Computed values

formula & symmetry & theory & remark & ω$_{max}$(Γ) [cm^-1] & experiment \\
\hline
Li4NpO5 & I4/m & r2SCAN & without LO-TO splitting & 707 & - \\
Mg$_{5}$S$_{4}$Se & I4/mmm & r2SCAN & without LO-TO splitting & 358 & - \\
calcite CCaO$_{3}$ & - & r2SCAN & without LO-TO splitting & 1444 & CCaO3 (calcite, R-3c): highest zone-centre phonon 1440 cm⁻¹ (powder, film, micro-Raman) \\
orthorhombic PdSi & - & r2SCAN & without LO-TO splitting & 378 & - \\